First-principles data

r2SCAN+rVV10 run on Sr(HSeO3)2 in No. 2 finished: C44 = 11.9 GPa, C55 = 21.4 GPa, C66 = 29.0 GPa, C14 = -2.1 GPa, C15 = 3.2 GPa, C16 = 3.8 GPa
r²SCAN run on CaIr2GaAs in No. 129 finished: ρ × λ (worst axis) = 20.9 ×10⁻¹⁶ Ω m²
r²SCAN run on CaMg7Cu5 in No. 44 finished: spectral extent of optical hyperbolicity = 0.00 eV, average imaginary part of the interband relative permittivity (800–2500 nm) = 47
r²SCAN run on SrMg3Pd in No. 11 finished: volume per atom = 25 A^3/atom
r²SCAN run on Fe4Ni2GeSi in P-4m2 finished: mean atoms-in-molecules (AIM) basin volume for Fe = 10.7 Å^3, mean atoms-in-molecules (AIM) basin volume for Ni = 11.3 Å^3, mean atoms-in-molecules (AIM) basin volume for Ge = 13.7 Å^3, mean atoms-in-molecules (AIM) basin volume for Si = 12.4 Å^3
r²SCAN run on TiCuAl2 in No. 123 finished: unscreened free-carrier plasma energy ħω_p = 4.71 eV, lowest bare plasma energy over all polarisations = 3.87 eV, lowest volume plasmon energy Ep = 16.95 eV, solar absorptance at zero transmittance = 42 %, T_lum (film thickness 10 nm) = 18 %, spectral extent of optical hyperbolicity = 0.00 eV
r2SCAN shifted to the HSE06 gap run on FrRhF6 in No. 148 finished: ordinary-ray index of refraction at a wavelength of 589 nm = 1.77, RI at 589 nm (along c) = 1.69
r²SCAN run on Sc2CoInC in No. 123 finished: 5p-projected electron count per In site in the occupied bands = 2.6, EF-referenced center of mass of the occupied In 5p partial DOS = -2.29 eV, 2p-projected electron count per C site in the occupied bands = 3.5, EF-referenced center of mass of the occupied C 2p partial DOS = -3.48 eV
r²SCAN run on LiZn2GaSe4 in No. 121 finished: E(VB) − E(VB−1) = 0.00 eV
HSE06 run on Pb2SeS in R-3m finished: calculated energy gap = 0.8 eV; vs expt.: PbS0.5Se0.5 (alloy, Fm-3m): band gap 0.33 eV (300 K)
r²SCAN run on RhAsS in No. 198 finished: volume per atom = 16 A^3/atom
r²SCAN run on CoCu3Ga6 in No. 156 (remark: metallic, and in good metals electrons carry most of the heat) finished: B/G ratio = 2.03, longitudinal wave velocity = 5.00 km s⁻¹, vt = 2.73 km s⁻¹, mean sound velocity vm = 3.04 km s⁻¹, TD = 373 K, amorphous limit of the lattice thermal conductivity = 0.99 W/mK
r²SCAN run on Sc3NbPd12 in No. 123 finished: PDOS(EF) of scandium 3d orbitals per eV per atom of Sc = 0.26, PDOS(EF) of niobium 4d orbitals per eV per atom of Nb = 0.43, PDOS(EF) of palladium 4d orbitals per eV per atom of Pd = 0.13
r²SCAN run on Ba2CaPt2 in No. 71 finished: volume per atom = 31 A^3/atom
r2SCAN+rVV10 run on C16H11ClO2 in No. 2 finished: mh* at 3° from [1−10] = 1.7 m_e, hole eff. mass (12° from c) = 18 m_e, mh* at 23° from [110] = 25 m_e
r2SCAN+rVV10 run on BaAc2MnS5 in No. 140 finished: NN Mn–S separation = 2.34 angstrom, NN Ac–S separation = 2.90 angstrom, NN Ba–S separation = 3.46 angstrom